Computed values

compound; space group; system; functional; result; experiment
Ba11Sr4LaO16; I4/mmm; -; r²SCAN0; "ρ_calc 5.93 g/cm^3; decomposition energy ΔE_d (compound minus competing phases) 53 meV/atom"; -
low quartz (SiO2); -; start: r²SCAN; G0W0@r²SCAN; "minimum direct band gap E_g (G0W0 on r2SCAN) 10.06 eV; energy difference between the lowest direct and fundamental quasiparticle gaps (G₀W₀, r²SCAN starting point) 0.31 eV"; SiO2 (P42/mnm): optical gap 8.75 eV (single crystal, 290 K, optical absorption threshold)